Mg2HgZnTe4 (space group R3m) by PET-MAD-S 1.6 (machine-learned potential) => volume 33 Å³/atom
ordered Cd0.5Zn0.5O (space group Cm, #8), (010) facet, 8.5 Å thick by MACE-MPA-0+D3(BJ) (machine-learned potential) => surface energy 1.0 J/m2
calcium chloride, slab model of the (111) surface, thickness of about 8 Å, with substitution of the outermost Cl by I by PBE+D3 => electron affinity 2.8 eV
MnZnPCl (space group R3m, #160), 2D form, 2L by DFT (LDA) (remark: not the ground state) => calculated band gap 0.0 eV
ordered Si0.5Ge0.5 (space group Pmma, #51), In at the Si position, on 1 of 16 sublattice sites by DFT (PBEsol) (remark: doubtful: it includes the strain energy of another functional's geometry) => substitution energy 0.9 eV
Ge3C (space group P3m1) by DFT (LDA) (remark: without LO-TO splitting) => highest zone-center phonon 626 cm-1
Si2CGe (space group I-42d, #122), (110) facet, 8.8 Å thick by SevenNet-0 (machine-learned potential) => surface energy 0.9 J/m2
GaBSb2 (space group P3m1), (11-20) surface, 6.0 Å film by PET-OMat-S (machine-learned potential) => surface energy 0.3 J/m2
zinc-blende GaP (space group F-43m), (110) surface, 7.8 Å film by DFT (PBE) => electron affinity 4.1 eV [observed: electron affinity 3.74 eV ((110) face, photoemission ionisation energy less the band gap)]
ordered CdSi0.5Ge0.5As2 (space group I-4, #82), neutral missing Si atom, 32-atom supercell, referenced to the pure elements by PBEsol+D3(BJ) (remark: doubtful: it includes the strain energy of another functional's geometry) => formation energy 2.9 eV
AuAg6 (space group R-3), (11-20) surface, 7.6 Å film by DFT (PBEsol) => surface energy 1.2 J/m2
Ga3AlP2As2 (space group Cm), (010) surface, 9.8 Å film by RPBE => electron affinity 4.1 eV